DFT results

When Sc₁₃Ni₄Ga₃ in P4₂/nmc, tetragonal is calculated with r2SCAN meta-GGA, the volume is 19.6 Å³ per atom. When LiMoOBrF₄ in P1, triclinic is calculated with rev-vdW-DF2, the volume is 15.3 Å³ per atom. We ran r2SCAN meta-GGA on Zr₁₃Re₂ in I4/m, tetragonal and found that its volume is 21.9 Å³ per atom. When praseodymium oxyselenide in P3̄m1, trigonal is calculated with r²SCAN+rVV10, the volume is 19.9 Å³ per atom. Measurements on Pr2O2Se (P-3m1) find a volume of 19.66 Å³/atom (diffraction). We ran r2SCAN meta-GGA on silver metavanadate in R3c, rhombohedral and found that its volume is 11.2 Å³ per atom. Measurements on AgVO3 (C2/c) find a volume of 14.08 Å³/atom (diffraction). We ran DFT (PBEsol) on Nb₂Ge in I4/mmm, tetragonal and found that its volume is 16.9 Å³ per atom. When BiScO₄ in P2/c, monoclinic is calculated with r²SCAN+rVV10, the volume is 12.5 Å³ per atom. We ran r²SCANh on ordered BeSiAs₀.₅P₁.₅ in C2, monoclinic and found that its volume is 17.1 Å³ per atom. When CaAsP₂ in P1̄, triclinic is calculated with r2SCAN meta-GGA, the volume is 21.3 Å³ per atom. We ran r²SCAN+rVV10 on GaGe₂SbTe₆ in P3̄1c, trigonal and found that its volume is 31.0 Å³ per atom. We ran r²SCAN+rVV10 on Ba₄Zn₄Sn₁₉ in I4̄3m, cubic and found that its volume is 30.4 Å³ per atom. When Cs₂Cu₂W₃O₁₂ in P2₁2₁2₁, orthorhombic is calculated with r²SCAN+U, the volume is 17.2 Å³ per atom. We ran r²SCAN+rVV10 on SrThP₂ in R3̄m, rhombohedral and found that its volume is 27.5 Å³ per atom. We ran DFT (PBEsol) on calcium gallate in Pnma, orthorhombic and found that its volume is 12.3 Å³ per atom. Measurements on CaGa2O4 (P21/c) find a volume of 13.29 Å³/atom (diffraction). When Cu₂CdPtO₄ in Cmmm, orthorhombic is calculated with r²SCAN+U, the volume is 12.6 Å³ per atom. We ran r²SCAN+rVV10 on LiGa₂AsSe₂ in I4̄m2, tetragonal and found that its volume is 22.7 Å³ per atom. We ran r2SCAN meta-GGA on BeSiS₃ in I4̄2d, tetragonal and found that its volume is 18.1 Å³ per atom. When baddeleyite titanium dioxide is calculated with r²SCAN+rVV10, the volume is 9.6 Å³ per atom. In the lab, it shows a volume of 8.68 Å³/atom (diffraction). We ran r²SCAN+rVV10 on Cu₂VTe₂ in R3̄m, rhombohedral and found that its volume is 20.2 Å³ per atom. We ran r2SCAN meta-GGA on BaZnBr₄ in Pnna, orthorhombic and found that its volume is 33.5 Å³ per atom. We ran r2SCAN meta-GGA on Rb2O2 in Immm and found that its volume is 22.1 Å³ per atom. We ran r²SCAN+U on NiScO₃ in R3, rhombohedral and found that its volume is 10.2 Å³ per atom. When V₃SbO₁₀ in Pc, monoclinic is calculated with r²SCAN+rVV10, the volume is 13.8 Å³ per atom. We ran r²SCAN+rVV10 on Na₂H in Ibam, orthorhombic and found that its volume is 26.6 Å³ per atom.